Calculated properties

## ordered Zr₀.₅Hf₀.₅O₂ [I-4m2, #119], lattice parameters set to ZrTiO₄ values
GGA-PBE results
remark: doubtful; without LO-TO splitting
highest phonon wavenumber at q = 0 (without LO–TO splitting): 720 cm⁻¹

## IrCo₃Si₄ [Pm, #6]
MACE-MPA-0 (machine-learned potential) results
remark: without LO-TO splitting
highest phonon wavenumber at q = 0 (without LO–TO splitting): 416 cm⁻¹

## TiAsCl [P3m1, #156], under biaxial strain of +0.5% in the (0001) plane
PBE+D3(BJ) results
remark: without LO-TO splitting
highest phonon wavenumber at q = 0 (without LO–TO splitting): 318 cm⁻¹

## Pb₃Nb₂O₈ [C2, #5]
PET-OMAD-S (machine-learned potential) results
remark: without LO-TO splitting
highest phonon wavenumber at q = 0 (without LO–TO splitting): 790 cm⁻¹

## Pb₂InTaO₆ [I4/m, #87]
MACE-MPA-0 (machine-learned potential) results
remark: without LO-TO splitting
highest phonon wavenumber at q = 0 (without LO–TO splitting): 750 cm⁻¹

## RuPt [P4/mmm], +0.8% biaxial strain in the (001) plane
GGA-PBEsol results
remark: without LO-TO splitting
highest phonon wavenumber at q = 0 (without LO–TO splitting): 209 cm⁻¹

## BaB₆ [Pm-3m, #221]
GGA-PBE results
remark: without LO-TO splitting
highest phonon wavenumber at q = 0 (without LO–TO splitting): 1100 cm⁻¹

## ordered ZrCoSb₀.₇₅As₀.₂₅ [P-43m, #215]
PET-OMat-S (machine-learned potential) results
remark: without LO-TO splitting
highest phonon wavenumber at q = 0 (without LO–TO splitting): 258 cm⁻¹

## MoSe₂, atomically thin sheet, biaxial in-plane strain ε = +3%
GFN1-xTB (tight binding) results
remark: without LO-TO splitting
highest phonon wavenumber at q = 0 (without LO–TO splitting): 290 cm⁻¹

## hcp Al [P6₃/mmc, #194]
r²SCAN results
remark: without LO-TO splitting
highest phonon wavenumber at q = 0 (without LO–TO splitting): 327 cm⁻¹

## ordered Hf₀.₅Zr₀.₅C [P4/mmm, #123], -4.5% strain along [100], no Poisson relaxation
DFT-LDA results
remark: without LO-TO splitting
highest phonon wavenumber at q = 0 (without LO–TO splitting): 582 cm⁻¹

## Li₂AgBi [Cmcm, #63]
MACE-MPA-0 (machine-learned potential) results
remark: without LO-TO splitting
highest phonon wavenumber at q = 0 (without LO–TO splitting): 343 cm⁻¹

## ordered In₀.₇₅Ga₀.₂₅P [P-43m, #215]
DFT-LDA results
remark: without LO-TO splitting
highest phonon wavenumber at q = 0 (without LO–TO splitting): 337 cm⁻¹

## fcc LaH₃, +1% strain along [110], no Poisson relaxation
GGA-PBE results
remark: without LO-TO splitting
highest phonon wavenumber at q = 0 (without LO–TO splitting): 939 cm⁻¹

## TiCo [Pm-3m], -1.5% biaxial strain in the (001) plane
PET-OMat-S (machine-learned potential) results
remark: without LO-TO splitting
highest phonon wavenumber at q = 0 (without LO–TO splitting): 226 cm⁻¹

## Pb₂RuSnO₆ [C2/m, #12]
MACE-MPA-0 (machine-learned potential) results
remark: without LO-TO splitting
highest phonon wavenumber at q = 0 (without LO–TO splitting): 602 cm⁻¹

## Na₂H₂NCl [Pm, #6]
PET-OMat-S (machine-learned potential) results
remark: without LO-TO splitting
highest phonon wavenumber at q = 0 (without LO–TO splitting): 3252 cm⁻¹

## NaCu₃O₂ [R-3m, #166], external pressure of 10 GPa
GGA-PBEsol results
remark: without LO-TO splitting
highest phonon wavenumber at q = 0 (without LO–TO splitting): 746 cm⁻¹

## CaSrSn2O6 [I-42m]
GGA-PBE results
remark: without LO-TO splitting
highest phonon wavenumber at q = 0 (without LO–TO splitting): 716 cm⁻¹

## ordered Sn₀.₅Si₀.₅O₂ [F-43m, #216]
rigid-ion Morse (force field) results
remark: without LO-TO splitting
highest phonon wavenumber at q = 0 (without LO–TO splitting): 1030 cm⁻¹

## wurtzite GaN [P6₃mc, #186], under uniaxial strain of +0.5% in the [11-20] direction
GGA-PBEsol results
remark: without LO-TO splitting
highest phonon wavenumber at q = 0 (without LO–TO splitting): 677 cm⁻¹
measured: unstrained GaN (P63mc): highest zone-centre phonon 692 cm⁻¹ (300 K, inelastic x-ray scattering)

## tetrataenite (NiFe), under uniaxial strain of +1.5% in the [001] direction
GGA-PBE results
remark: without LO-TO splitting
highest phonon wavenumber at q = 0 (without LO–TO splitting): 278 cm⁻¹

## 1T-HfSe2 [P-3m1], +4.5% shear strain between [11-20] and [0001]
PET-OMat-S+D3(BJ) (machine-learned potential) results
remark: without LO-TO splitting
highest phonon wavenumber at q = 0 (without LO–TO splitting): 220 cm⁻¹

## NaBiO₃ [C2/m, #12]
SevenNet-0 (machine-learned potential) results
remark: without LO-TO splitting
highest phonon wavenumber at q = 0 (without LO–TO splitting): 529 cm⁻¹

## Te-I, under biaxial strain of +1.5% in the (0001) plane
PBEsol+D3 results
remark: without LO-TO splitting
highest phonon wavenumber at q = 0 (without LO–TO splitting): 122 cm⁻¹
measured: unstrained Te (P3221): highest zone-centre phonon 141 cm⁻¹ (Raman at room temperature)

## Mg₂ZnO₃ [P-3m1, #164], under biaxial strain of -0.5% in the (11-20) plane
GGA-PBEsol results
remark: without LO-TO splitting
highest phonon wavenumber at q = 0 (without LO–TO splitting): 619 cm⁻¹

## GeSb2SeTe3, sheet
optB88-vdW results
remark: without LO-TO splitting
highest phonon wavenumber at q = 0 (without LO–TO splitting): 177 cm⁻¹

## w-AlN, external pressure of 3 GPa
GGA-PBE results
remark: without LO-TO splitting
highest phonon wavenumber at q = 0 (without LO–TO splitting): 718 cm⁻¹
measured: AlN (F-43m): highest zone-centre phonon 646 cm⁻¹ (film, infrared spectroscopic ellipsometry)

## Ga3As2Sb [Imm2], -3% biaxial strain in the (100) plane
revPBE+D3(BJ) results
remark: without LO-TO splitting
highest phonon wavenumber at q = 0 (without LO–TO splitting): 288 cm⁻¹

## PdFe [Pm-3m, #221], lattice parameters set to CoFe values
GGA-PBE results
remark: without LO-TO splitting
highest phonon wavenumber at q = 0 (without LO–TO splitting): 262 cm⁻¹

## Ga₂BAs₃ [Imm2, #44], under biaxial strain of -3% in the (010) plane
DFT-LDA results
remark: without LO-TO splitting
highest phonon wavenumber at q = 0 (without LO–TO splitting): 628 cm⁻¹

## ordered PbGe₀.₅Sn₀.₅ [P3m1, #156]
GGA-PBE results
remark: without LO-TO splitting
highest phonon wavenumber at q = 0 (without LO–TO splitting): 188 cm⁻¹